ordered ZnS0.6Se0.4 (R3m, no. 160); GGA-PBEsol; a 3.865 angstrom; unit cell dimension c 47.48 angstrom; theoretical density 4.712 g/cm^3; average nearest-neighbor distance 2.350 angstrom
Co2ReCrO6 (R3, no. 146); PBE+U; a 5.149 angstrom; unit cell dimension c 13.92 angstrom
Zn3InAlO6 (R3m, no. 160); GGA-PBE; a 3.295 angstrom; unit cell dimension c 41.89 angstrom; theoretical density 5.489 g/cm^3; average nearest-neighbor distance 1.977 angstrom; shortest bond length from In to its first coordination sphere 2.205 angstrom; d_max from In to its first coordination shell 2.207 angstrom
Zr2NCl (P-6m2, no. 187); GGA-PBE; a 3.150 angstrom; unit cell dimension c 7.083 angstrom; theoretical density 6.328 g/cm^3; average nearest-neighbor distance 2.441 angstrom; shortest bond length from Zr to its first coordination sphere 2.335 angstrom; d_max from Zr to its first coordination shell 2.335 angstrom
In2GaAsSb2 (P3m1, no. 156); GGA-PBE; a 4.488 angstrom; unit cell dimension c 11.02 angstrom; theoretical density 5.338 g/cm^3; average nearest-neighbor distance 2.696 angstrom
SnGe4S2Se3 (R3m, no. 160), under biaxial strain of +2% in the (10-10) plane; LDA; a 3.861 angstrom; unit cell dimension c 49.68 angstrom; theoretical density 5.427 g/cm^3; average nearest-neighbor distance 2.615 angstrom; shortest bond length from Sn to its first coordination sphere 2.683 angstrom; d_max from Sn to its first coordination shell 2.719 angstrom
NbO2 (C2/m); GGA-PBEsol; a 13.13 angstrom; b 3.866 angstrom; unit cell dimension c 6.748 angstrom; theoretical density 5.199 g/cm^3; average nearest-neighbor distance 1.926 angstrom; cell angle beta (conventional cell) 111.2 deg; vs lab value: NbO2 (tetragonal, I41/a): density 5.9 g/cm³ (theoretical density)
L10 AuCu (P4/mmm, no. 123), at a pressure of 3 GPa; GGA-PBE; a 2.858 angstrom; unit cell dimension c 3.599 angstrom; theoretical density 14.71 g/cm^3; average nearest-neighbor distance 2.706 angstrom; shortest bond length from Au to its first coordination sphere 2.706 angstrom; d_max from Au to its first coordination shell 2.858 angstrom; vs lab value: AuCu (tetra-auricupride, P4/mmm) at ambient pressure: density 15.03 g/cm³; AuCu (P4/mmm) at ambient pressure: a = 2.8, c = 3.67 Å (diffraction)
Sn2Ge2STe3 (Cm, no. 8), under biaxial strain of +1% in the (010) plane; GGA-PBE; a 7.772 angstrom; b 4.255 angstrom; unit cell dimension c 14.43 angstrom; theoretical density 5.672 g/cm^3; average nearest-neighbor distance 2.828 angstrom; shortest bond length from Sn to its first coordination sphere 2.768 angstrom
CuAlSSe (R3m, no. 160), under biaxial strain of -2.25% in the (11-20) plane; GGA-PBE; a 3.831 angstrom; unit cell dimension c 18.84 angstrom; theoretical density 4.121 g/cm^3; average nearest-neighbor distance 2.272 angstrom; shortest bond length from Se to its first coordination sphere 2.467 angstrom; d_max from Se to its first coordination shell 2.493 angstrom
Zr2CoAg (Amm2, no. 38), under biaxial strain of -1% in the (010) plane; GGA-PBE; a 4.199 angstrom; b 3.374 angstrom; unit cell dimension c 10.44 angstrom; theoretical density 7.838 g/cm^3; average nearest-neighbor distance 2.639 angstrom; shortest bond length from Ag to its first coordination sphere 2.776 angstrom
KLaZrTiO6 (P2/m, no. 10), at a pressure of 3 GPa; GGA-PBE; a 5.578 angstrom; b 4.049 angstrom; unit cell dimension c 5.769 angstrom; theoretical density 5.265 g/cm^3; average nearest-neighbor distance 2.121 angstrom; shortest bond length from Zr to its first coordination sphere 2.024 angstrom
Hf3ZrS4Se4 (P3m1, no. 156), under biaxial strain of +0.8% in the (0001) plane; PBE+D3(BJ); a 7.388 angstrom; unit cell dimension c 5.894 angstrom; theoretical density 6.382 g/cm^3; average nearest-neighbor distance 2.586 angstrom; shortest bond length from Hf to its first coordination sphere 2.538 angstrom; d_max from Hf to its first coordination shell 2.677 angstrom
ordered Mg0.25Zn0.75O (Pmm2, no. 25), under biaxial strain of +1.5% in the (001) plane; GGA-PBE; a 3.326 angstrom; b 6.635 angstrom; unit cell dimension c 4.500 angstrom; theoretical density 4.756 g/cm^3; average nearest-neighbor distance 1.999 angstrom; shortest bond length from O to its first coordination sphere 1.986 angstrom
MoCu (P4/mmm, no. 123); GGA-PBEsol; a 2.562 angstrom; unit cell dimension c 4.066 angstrom; theoretical density 9.926 g/cm^3; average nearest-neighbor distance 2.562 angstrom
WSSe (R3m); PBE+D3(BJ); a 3.220 angstrom; unit cell dimension c 18.62 angstrom; theoretical density 8.784 g/cm^3; average nearest-neighbor distance 2.453 angstrom; shortest bond length from W to its first coordination sphere 2.413 angstrom; d_max from W to its first coordination shell 2.532 angstrom
La2CoNi7Zn2 (P-6m2, no. 187), under biaxial strain of +3% in the (0001) plane; GGA-PBEsol; a 5.188 angstrom; unit cell dimension c 7.619 angstrom; theoretical density 8.214 g/cm^3; average nearest-neighbor distance 2.501 angstrom; shortest bond length from Zn to its first coordination sphere 2.440 angstrom; d_max from Zn to its first coordination shell 2.457 angstrom
WS2, two-dimensional structure; GGA-PBEsol; a 3.145 angstrom; average nearest-neighbor distance 2.399 angstrom; height difference Δz between the highest and lowest atoms 3.137 angstrom; shortest bond length from W to its first coordination sphere 2.399 angstrom; d_max from W to its first coordination shell 2.399 angstrom
Pb3SnZr2O9 (Cmmm, no. 65), at a pressure of 12 GPa; r²SCAN; a 5.728 angstrom; b 17.20 angstrom; unit cell dimension c 4.051 angstrom; theoretical density 8.873 g/cm^3; average nearest-neighbor distance 2.153 angstrom; mean distance between the tin site and the 6 closest atoms 2.004 angstrom
ordered Ge0.5Sn0.5O2 (Cmmm, no. 65), +1.5% strain applied along the [010] axis; GGA-PBEsol; a 6.464 angstrom; b 6.661 angstrom; unit cell dimension c 3.046 angstrom; theoretical density 6.465 g/cm^3; average nearest-neighbor distance 1.933 angstrom; shortest bond length from Sn to its first coordination sphere 2.030 angstrom
Y2TaNbO8 (C222, no. 21), at a pressure of 1.5 GPa; GGA-PBE; a 5.674 angstrom; b 11.05 angstrom; unit cell dimension c 5.673 angstrom; theoretical density 5.411 g/cm^3; average nearest-neighbor distance 2.021 angstrom; shortest bond length from O to its first coordination sphere 1.968 angstrom
Ga2B2N3P (P3m1); GGA-PBEsol; a 3.044 angstrom; unit cell dimension c 10.10 angstrom; theoretical density 4.796 g/cm^3; average nearest-neighbor distance 1.712 angstrom
In2TeS (Fmmm), +1% biaxial strain in the (100) plane; r²SCAN; a 6.956 angstrom; b 11.87 angstrom; unit cell dimension c 11.89 angstrom; theoretical density 5.268 g/cm^3; average nearest-neighbor distance 2.826 angstrom; shortest bond length from S to its first coordination sphere 2.504 angstrom
Ce2BiO2 (I4/mmm, no. 139); GGA-PBEsol; a 3.974 angstrom; unit cell dimension c 12.77 angstrom; theoretical density 8.584 g/cm^3; average nearest-neighbor distance 2.542 angstrom; shortest bond length from O to its first coordination sphere 2.315 angstrom; d_max from O to its first coordination shell 2.315 angstrom; vs lab value: a = 4.037, c = 13.746 Å (ThCr2Si2-type, powder, diffraction)
ordered Hf0.4Ti0.6N (I4/mmm, no. 139); GGA-PBEsol; a 3.077 angstrom; unit cell dimension c 21.68 angstrom; theoretical density 9.234 g/cm^3; average nearest-neighbor distance 2.102 angstrom
RbBSe3 (P2_1/c, no. 14); r²SCAN; a 7.358 angstrom; b 12.50 angstrom; unit cell dimension c 6.224 angstrom; theoretical density 3.994 g/cm^3; average nearest-neighbor distance 2.354 angstrom; cell angle beta (conventional cell) 104.6 deg; vs lab value: a = 7.279, b = 12.385, c = 6.169 Å (X-ray diffraction, on the paper's own axes)
HgTe (P3_221, no. 154), at a pressure of 0.5 GPa; r²SCAN; a 4.616 angstrom; unit cell dimension c 10.34 angstrom; theoretical density 8.574 g/cm^3; average nearest-neighbor distance 2.724 angstrom; shortest bond length from Hg to its first coordination sphere 2.724 angstrom; d_max from Hg to its first coordination shell 2.724 angstrom; vs lab value: HgTe (F-43m) at ambient pressure: density 8.17 g/cm³
AlBNAs (P-6m2, no. 187); PBE+D3(BJ); a 3.253 angstrom; unit cell dimension c 6.509 angstrom; theoretical density 3.527 g/cm^3; average nearest-neighbor distance 1.878 angstrom
HfZrS3Se (P3m1, no. 156), +1% strain applied along the [0001] axis; PBE+D3(BJ); a 3.640 angstrom; unit cell dimension c 11.77 angstrom; theoretical density 5.471 g/cm^3; average nearest-neighbor distance 2.568 angstrom; shortest bond length from S to its first coordination sphere 2.543 angstrom; d_max from S to its first coordination shell 2.546 angstrom
LuNbSe6 (Pm, no. 6); PBE+D3(BJ); a 5.284 angstrom; b 3.571 angstrom; unit cell dimension c 9.479 angstrom; theoretical density 6.922 g/cm^3; average nearest-neighbor distance 2.597 angstrom; cell angle beta (conventional cell) 95.78 deg
hexagonal BN, -2.4% strain applied along the [11-20] axis; rev-vdW-DF2; a 2.506 angstrom; unit cell dimension c 6.536 angstrom; theoretical density 2.355 g/cm^3; average nearest-neighbor distance 1.430 angstrom; shortest bond length from B to its first coordination sphere 1.430 angstrom; d_max from B to its first coordination shell 1.448 angstrom; vs lab value: unstrained BN (hexagonal (layered), P63/mmc): a = 2.504, c = 6.661 Å; unstrained BN (layered, graphite-like, P63/mmc): density 2.25 g/cm³
Li2Ba2Cd3Sn3 (Cm, no. 8), under biaxial strain of -0.75% in the (100) plane; GGA-PBEsol (remark: doubtful: the k-mesh, or the interpolation on it, may be too coarse); a 12.91 angstrom; b 4.727 angstrom; unit cell dimension c 9.394 angstrom; theoretical density 6.117 g/cm^3; average nearest-neighbor distance 2.903 angstrom; shortest bond length from Sn to its first coordination sphere 2.689 angstrom